{"compound": "B2 LuPd", "method": "HSE06", "unit-cell parameter a [Å]": 3.443, "measured": "a = 3.415 Å (diffraction)"}
{"compound": "full-Heusler Co2MnSi", "method": "MS2", "unit-cell parameter a [Å]": 5.580, "measured": "a = 5.654 Å"}